DFT results

O15 Sr5 Ta4 in P-3c1 by r²SCAN => calculated band gap 3.9 eV [experiment: O15 Sr5 Ta4 (hexagonal, P-3m1): band gap 4.75 eV (powder)]
Cs2 N4 Ni1 O12 in P-1 by r2SCAN+U, at 0 K, by one route => spontaneous polarization 0.0 μC/cm2
Ac1 La1 Pt2 Si2 in P-6m2 by linear response in PBEsol => dimensionless e-ph coupling constant 1.01
C4 Hf3 Ta1 in R-3m by PBEsol => resistivity ρ at 300 K 19 micro-ohm cm
hexagonal BaVSe3 by r²SCAN => atomic volume 25 Å³ per atom [experiment: volume 24.87 Å³/atom (diffraction)]
O3 Pb1 Te1 in R3m by HSE06 => calculated band gap 4.2 eV
Ag2 Ba1 Bi2 in P4/nmm by r2SCAN+rVV10 => magnetic moment 0.0 μ_B/atom
Au1 Ba1 Te3 Y1 in Cmcm by r²SCAN => atomic volume 32 Å³ per atom